We ran PBE on tetragonal Ba2HfPbO6 [No. 123] (uniaxial [001] strain of +1.2%) and found that its strain energy is 1.421 meV per atom and its uniaxial normal stress (compression negative) is 2.397 GPa. When Hf3ZrO8 [Pmm2] is calculated with LDA (remark: doubtful), the hole effective mass (harmonic mean over directions) is 1.164 m0. We ran r2SCAN on WMo2Al [Ama2] (+2.4% uniaxial strain along [001]) and found that its near-Fermi-level density of states (DOS, window half-width ≈ 0.2 eV) is 0.432 states/eV per atom, its strain energy is 8.021 meV per atom and its uniaxial normal stress (compression negative) is 7.107 GPa. We ran r2SCAN on orthorhombic ZrO2 [No. 62] (remark: doubtful: it includes the strain energy of another functional's geometry) and found that its relative total energy (C2/m phase taken as zero) is 130.2 meV per atom. When rhombohedral RuCo3Si4 [No. 146] (biaxial ε∥ = -1%, (0001) plane) is calculated with PBEsol, the near-Fermi-level density of states (DOS, window half-width ≈ 0.2 eV) is 0.571 states/eV per atom, the spin polarisation near the Fermi level is -39.28 % and the largest single-site spin moment (m_max) is 0.274 Bohr magnetons. When hexagonal SbVSe4 [No. 187] is calculated with PBE+D3(BJ), the volume per atom is 22.3 Å3/atom. We ran PBE on orthorhombic Pb3Si5Ge8 [No. 25] and found that its volume per atom is 25.8 Å3/atom. We ran PBEsol on cubic Li2AuSn [No. 216] (biaxial ε∥ = +1.2%, (111) plane) and found that its near-Fermi-level density of states (DOS, window half-width ≈ 0.2 eV) is 0.255 states/eV per atom, its average Fermi velocity is 10.43 10⁵ m/s, its strain energy is 1.993 meV per atom and its half-trace of the in-plane stress tensor (compression negative) is 1.798 GPa. When WC-type NbN [No. 187] (biaxial ε∥ = -2.4%, (10-10) plane) is calculated with revTPSS, the volume per atom is 10.5 Å3/atom. Experiment gives unstrained NbN (P-6m2) a volume of 10.44 Å³/atom (diffraction). We ran MACE-MPA-0 (machine-learned potential) on tetragonal SrCaCu2Se4 [No. 123] (biaxial ε∥ = -0.75%, (100) plane) and found that its volume per atom is 24.0 Å3/atom. When As2PCl [P3m1] is calculated with LDA, the volume per atom is 19.6 Å3/atom. We ran GFN1-xTB (tight binding) on CuPt-ordered GaAlAs2 (uniaxial [0001] strain of -0.75%) and found that its volume per atom is 22.7 Å3/atom.